First-principles data

PET-MAD-S 1.6 (machine-learned potential) run on lutetium lithium fluoride (LiLuF4) [I41/a] finished: volume per atom = 11.4 A^3/atom
PBEsol run on Pb4Al6O12Te [I-43m] finished: volume per atom = 18.2 A^3/atom
r2SCAN run on AgCu2I4 (silver copper iodide) [P-42m], at 1 GPa finished: reflectivity at 589 nm = 8.174 %, n(589 nm) = 1.790, k at 589 nm = 0.115, n(193 nm) = 2.472, k at 193 nm = 1.142
PET-OMat-S (machine-learned potential) run on SrPdFeAs2 (strontium palladium iron arsenide) [F222] finished: K0 = 45 GPa
evGW0@PBEsol run on In3GaSe4 (indium gallium selenide) [R3m], (0001) in-plane biaxial strain of -1% finished: computed Eg (direct) = 1.507 eV
PET-OMat-S (machine-learned potential) run on Zr4GaSiC2 [P-6m2] finished: second-order elastic constant C44 = 89.44 GPa, Poisson's ratio (Voigt–Reuss–Hill average) = 0.246, longitudinal wave velocity of the polycrystalline aggregate = 6.140 km s⁻¹, vt (polycrystal) = 3.564 km s⁻¹, θD from elastic constants = 461.0 K
PBEsol run on PtIr2NiGe4 (platinum iridium nickel germanide) [Pm] finished: formation energy = -0.42 eV atom⁻¹
PBEsol run on double perovskite Ba2ScTaO6 [Fm-3m] finished: volume per atom = 13.8 A^3/atom
r2SCAN run on UAu2 intermetallic [Cmmm], (001) in-plane biaxial strain of +2% finished: volume per atom = 21.2 A^3/atom [lab value: unstrained UAu2 (P-3m1): volume 20.30 Å³/atom (diffraction)]
AM05 run on Ni5GaP [P4/mmm], -0.8% biaxial strain in the (100) plane finished: near-Fermi-level density of states (DOS, window half-width ≈ 0.2 eV) = 0.183 states/eV per atom
PBEsol run on CrPt4Ni3 intermetallic [I4/mmm], -2.4% uniaxial strain parallel to [001] finished: average strain perpendicular to the loading direction = 0.854 %
r2SCAN+SOC run on Ti3TaTl2C2 (titanium tantalum thallium carbide) [P3m1] finished: near-Fermi-level density of states (DOS, window half-width ≈ 0.2 eV) = 0.342 states/eV per atom